Benchmark for C2H7Cl2MnNO2 (C2/c)

Volume
- calculated, r2SCAN+U+rVV10: 11.1 Å³/atom
- experiment: 11.58 Å³/atom (293 K, diffraction)